Computed values

* tetragonal YC2 (I4/mmm), -1% uniaxial strain along [001]: PW91 volume 13.8 Å³/atom; vs observed: unstrained YC2 (I4/mmm): volume 13.95 Å³/atom (diffraction)
* hcp Sc, pressurized to 1.5 GPa: PW91 volume 23.8 Å³/atom; vs observed: Sc (P63/mmc) at ambient pressure: volume 24.97 Å³/atom (diffraction)
* cubic Zn3Hf (No. 225): PET-OMat-S (machine-learned potential) lowest optical phonon at the zone centre (negative if imaginary) 117.3 cm⁻¹
* rhombohedral InNaO2 (No. 166), ε_[0001] = +1%, uniaxial: PET-OMat-S (machine-learned potential) volume 13.0 Å³/atom
* rutile GeO2 (No. 136), ε_biax = -1.5% in the (001) plane: rigid-ion Morse (force field) energy relative to the unstrained cell 6.967 meV/atom, mean in-plane stress, positive in tension -8.164 GPa
* orthorhombic Si2P2O (No. 36): PET-OMAD-S (machine-learned potential) bulk modulus 32 GPa
* face-centered cubic Ir, pressurized to 8 GPa: PBEsol bulk modulus 430 GPa; vs observed: Ir (fcc, Fm-3m) at ambient pressure: bulk modulus 355 GPa (300 K)
* orthorhombic Pb3GeO8 (No. 71): PBE energy of mixing from PbO2 and GeO2 in the P42/mnm structure 57.35 meV/atom
* cubic Sn3Y: revPBE volume 27.2 Å³/atom
* brucite (MgH2O2), ε_[11-20] = -0.5%, uniaxial: GW (G0W0@PBE) theoretical band gap 7.48 eV
* trigonal InAg2Au (No. 164): PBEsol+D3(BJ) energy of formation 0.00 eV/atom
* NaN3 (R-3m), started as R-3m: WC energy of formation -0.13 eV/atom; vs observed: formation enthalpy 21.25 kJ/mol (298 K)